Calculated properties

* Pb2GeO4 (P42/mbc): DFT (r2SCAN) bulk modulus B_0 74 GPa
* Li4Ag5CuCd4In10S24 (P1): r2SCAN+rVV10 bulk modulus B_0 54 GPa
* ZnFe2(SeO3)4 (Pc): r2SCAN+U bulk modulus B_0 53 GPa
* CaCu4Au3O12 (Im-3): DFT (r2SCAN) bulk modulus B_0 185 GPa
* SnB2O5 (P21/c): DFT (r2SCAN) bulk modulus B_0 212 GPa
* Ba2AgBr3 (P21/m): r2SCAN+rVV10 bulk modulus B_0 28 GPa
* ScMo(PO4)3 (R-3): DFT (r2SCAN) bulk modulus B_0 54 GPa
* ZrTaSi2PS (P4/nmm): DFT (r2SCAN) bulk modulus B_0 156 GPa
* Tl2Sc6Sb3Se6 (P-31m): DFT (r2SCAN) bulk modulus B_0 43 GPa
* Ti2BeGe3Te (P4/nmm): DFT (r2SCAN) bulk modulus B_0 54 GPa
* ullmannite-type IrSbSe (P213): r2SCAN+rVV10 bulk modulus B_0 148 GPa
* Sr3BN3 (P4/mmm): DFT (r2SCAN) bulk modulus B_0 72 GPa
* triclinic CuWO4 (P-1): DFT (r2SCAN) bulk modulus B_0 118 GPa; vs measured: bulk modulus = 139 GPa (triclinic cuproscheelite, high-pressure powder x-ray diffraction)
* Ca2ZnSn (Fm-3m): DFT (r2SCAN) bulk modulus B_0 39 GPa
* Ti4Fe7Si (P-3m1): DFT (r2SCAN) bulk modulus B_0 141 GPa
* NaTa7Nb2C9 (P1): DFT (r2SCAN) bulk modulus B_0 250 GPa
* NaTi2W2N5 (R-3m): DFT (r2SCAN) bulk modulus B_0 243 GPa
* aragonite-type SmBO3: DFT (r2SCAN) bulk modulus B_0 129 GPa
* IrAsSe (R-3): r2SCAN+rVV10 bulk modulus B_0 175 GPa
* KCu4Au4 (Cmmm): r2SCAN+rVV10 bulk modulus B_0 74 GPa
* Mg19GeSe6S14 (I4/m): r2SCAN+rVV10 bulk modulus B_0 76 GPa
* K2Sc6Se9 (P-31m): DFT (r2SCAN) bulk modulus B_0 43 GPa
* Pb2ThO4 (P4/nmm): r2SCAN+U bulk modulus B_0 40 GPa
* Sn2IrO6 (Pmma): DFT (r2SCAN) bulk modulus B_0 232 GPa